{"compound": "SrInAlO4", "space_group": "R3m", "system": "on the lattice of CaInAlO4", "method": "DFT (PBEsol)", "electron effective mass [m₀]": 0.32}
{"compound": "Al2 Li1 Ni1", "space_group": "Fm-3m", "method": "WC", "minimum optical phonon frequency ω_min at the Γ point (imaginary modes negative) [cm^-1]": 216.9}
{"compound": "Co2 Ir1 Rh1", "space_group": "Cm", "system": "under uniaxial strain of +2% in the [010] direction", "method": "TPSS", "DOS within ~0.2 eV of EF [states/eV per atom]": 1.421, "Fermi velocity averaged over the Fermi surface [10⁵ m/s]": 2.975, "near-EF spin polarization [%]": -7.47, "largest single-site spin moment (m_max) [μ_B]": 1.411}
{"compound": "As2 Mg4 O9", "space_group": "P-3", "method": "DFT (PBE)", "volume [Å3/atom]": 10.2}
{"compound": "Co3NiSi8", "space_group": "C2/m", "method": "DFT (PBE)", "minimum first-shell distance around Si [Å]": 2.305, "longest Si–X distance (X = first-shell neighbor) [Å]": 2.356}
{"compound": "ordered AlSb0.25As0.75", "space_group": "P-43m", "system": "-0.75% equibiaxial strain in (001)", "method": "DFT (PBE)", "volume [Å3/atom]": 24.9}
{"compound": "SnP2", "space_group": "P21/m", "method": "r2SCAN+D3(BJ)", "remark": "doubtful: it includes the strain energy of another functional's geometry", "heat of formation [eV per atom]": 0.11}
{"compound": "Cu2 Ga1 In1 O4", "space_group": "P-3m1", "method": "DFT (PBEsol)", "elastic stiffness c33 [GPa]": 414.2, "elastic stiffness c44 [GPa]": 22.60}
{"compound": "MgSn2O5", "space_group": "Cmcm", "system": "on the lattice of MgBi2O5", "method": "SCAN", "calculated minimum direct band gap [eV]": 1.476}
{"compound": "SrAl2TiO6", "space_group": "R32", "method": "SevenNet-l3i5 (machine-learned potential)", "volume [Å3/atom]": 10.3}
{"compound": "Mo1 S2 Se2 Sn1", "space_group": "P-6m2", "system": "+2% equibiaxial strain in (0001)", "method": "DFT-LDA", "total energy per atom referenced to zero strain [meV atom⁻¹]": 10.41, "mean in-plane stress (negative in compression) [GPa]": 4.097}
{"compound": "Rh2 Si2 Th1", "space_group": "I4/mmm", "system": "+2.4% biaxial strain parallel to (100), zero out-of-plane strain", "method": "PET-OMat-S (machine-learned potential)", "total energy per atom referenced to zero strain [meV atom⁻¹]": 20.54, "mean in-plane stress (negative in compression) [GPa]": 7.497}
{"compound": "SrSnZr2O6", "space_group": "P4/mmm", "method": "LAK", "remark": "doubtful: it includes the strain energy of another functional's geometry", "heat of formation [eV per atom]": -3.07}
{"compound": "ordered PbS0.5Se0.5", "space_group": "R-3m", "system": "P = 3 GPa", "method": "PBE0", "calculated minimum direct band gap [eV]": 1.109, "experiment": "PbS0.5Se0.5 (alloy, Fm-3m) at ambient pressure: band gap 0.33 eV (300 K)"}
{"compound": "Ge4 Ta2 Ti1 V1", "space_group": "P2/m", "method": "PET-OMat-S (machine-learned potential)", "incompressibility [GPa]": 142}
{"compound": "Cu3 Ni3 Sn2", "space_group": "Pm", "method": "MACE-MPA-0 (machine-learned potential)", "volume [Å3/atom]": 13.6}